Calculated properties

HfZrCa2O6 [P4mm]
functional: DFT (PBE)
calculated density: 5.185 g/cc
average nearest-neighbour interatomic distance: 2.098 angstrom
a-axis lattice constant: 5.754 angstrom
c lattice constant: 4.313 angstrom
shortest Zr–X distance (X any atom): 1.972 angstrom

ordered Sn0.25Ge0.75O2 [Cmmm], ε = -4.5% along [001], all other strain components zero
functional: DFT (PBE)
remark: without LO-TO splitting
maximum zone-center phonon frequency (no LO-TO splitting): 821 cm-1

LaNbO4 (lanthanum orthoniobate) [P-4m2]
functional: SCAN
orientationally averaged effective hole mass (harmonic average): 4.335 mₑ

NiMgCl4, free-standing 2D crystal
functional: DFT (PBEsol)
average nearest-neighbour interatomic distance: 2.395 angstrom
thickness between the outermost atoms: 2.728 angstrom
a-axis lattice constant: 3.505 angstrom
b: 6.059 angstrom
mean distance between the magnesium site and the 6 closest atoms: 2.473 angstrom

HfTa [P4/mmm]
functional: MACE-MPA-0 (machine-learned potential)
remark: without LO-TO splitting
maximum zone-center phonon frequency (no LO-TO splitting): 85 cm-1

ordered TiSi0.625Ge0.375 [Pm], ε_biax = -1% in the (001) plane
functional: DFT (PBEsol)
longest center-to-vertex distance in the Si coordination polyhedron: 3.191 angstrom
lattice strain Δd/d0 of the (001) planes: 1.350 %

PbGeSSe [Pmc21], ε_biax = -1.5% in the (010) plane
functional: HSE06@PBE
computed smallest direct gap: 1.408 eV

TiNaKO3 [C2/c], -3% uniaxial strain parallel to [010]
functional: PET-OMAD-S (machine-learned potential)
average volume per atom: 14.0 A^3/atom

TaTe4 (tantalum tetratelluride) [P4/mcc]
functional: MACE-MPA-0 (machine-learned potential)
average volume per atom: 29.8 A^3/atom
lab value: TaTe4 (P4cc): volume 28.89 Å³/atom (diffraction)

SnPbPd5 [R3m]
functional: DFT (PBE)
enthalpy of formation: -0.26 eV atom⁻¹

FeNaH4 [Cmmm]
functional: DFT-LDA
near-Fermi-level density of states (DOS, window half-width ≈ 0.2 eV): 0.444 states/eV per atom
spin polarization P close to the Fermi level: -86.40 %
maximum site-projected spin moment: 1.722 μB

SnNiCu2 [F-43m]
functional: DFT (PBE)
enthalpy of formation: -0.04 eV atom⁻¹
lab value: SnNiCu2 (alloy, Fm-3m): formation enthalpy -56.39 kJ/mol, or -0.1461 eV/atom (298 K, tin solution drop calorimetry)

rutile germanium(IV) oxide, ε = +2% along [100], all other strain components zero
functional: DFT (PBEsol)
remark: without LO-TO splitting
maximum zone-center phonon frequency (no LO-TO splitting): 792 cm-1
lab value: unstrained GeO2 (rutile, P42/mnm): highest zone-centre phonon 870 cm⁻¹ (single crystal, B2g, Raman)

Zn3SeTe2 [I-4m2], +2.4% uniaxial strain along [001]
functional: rev-vdW-DF2
orientationally averaged effective hole mass (harmonic average): 0.174 mₑ

ordered Ga0.75Al0.25As [P3m1]
functional: DFT (PBEsol)
remark: without LO-TO splitting
maximum zone-center phonon frequency (no LO-TO splitting): 364 cm-1

Ge2SbAlTe5 [P3m1], P = 1 GPa
functional: DFT-LDA
computed E_gap: 0.00 eV

ordered Ge0.75Si0.25O2 [P2/m], +1.6% uniaxial strain parallel to [001]
functional: rigid-ion Morse (force field)
average volume per atom: 9.2 A^3/atom

NiRuSi2 [Pmc21]
functional: PET-OMat-S (machine-learned potential)
G_VRH: 102.3 GPa
VRH-averaged elastic modulus E: 260.5 GPa
isotropic Poisson ratio (VRH): 0.273
speed of sound (longitudinal, polycrystalline): 6.868 km s⁻¹
isotropic aggregate VS: 3.839 km s⁻¹
elastic-constant Debye temperature TD: 542.4 K

Mg2Ni3Ga [R-3m]
functional: SevenNet-l3i5 (machine-learned potential)
average volume per atom: 13.9 A^3/atom

MgPb2S2Se [P3m1]
functional: DFT (PBE)
computed E_gap: 0.58 eV

Al3NPAs [P3m1]
functional: DFT (PBE)
a-axis lattice constant: 3.688 angstrom
c lattice constant: 9.158 angstrom
calculated density: 3.092 g/cc
average nearest-neighbour interatomic distance: 2.163 angstrom

ordered WSe1.25Te0.75 [Cm], ε_biax = +2.4% in the (100) plane
functional: rev-vdW-DF2
electron effective mass: 0.61 mₑ

Mg3Zn2S5 [Immm]
functional: rSCAN
remark: doubtful: it includes the strain energy of another functional's geometry
enthalpy of formation: -1.27 eV atom⁻¹

rhombohedral germanium(II) selenide [R3m], +2% biaxial strain parallel to (0001), zero out-of-plane strain
functional: DFT (PBEsol)
electron effective mass: 0.13 mₑ